InCu7O4 (space group C2/m), -3% biaxial strain in the (001) plane, other dimensions held
functional: MACE-MPA-0 (machine-learned potential)
strain energy Es: 12.66 meV atom⁻¹
avg. in-plane stress (+ = tension): -5.119 GPa

HgTe (space group F-43m), -1.6% uniaxial strain along [110]
functional: TASK
calculated band gap: 0.00 eV
measured: unstrained HgTe (F-43m): band gap 0 eV (a semimetal, at an unstated temperature)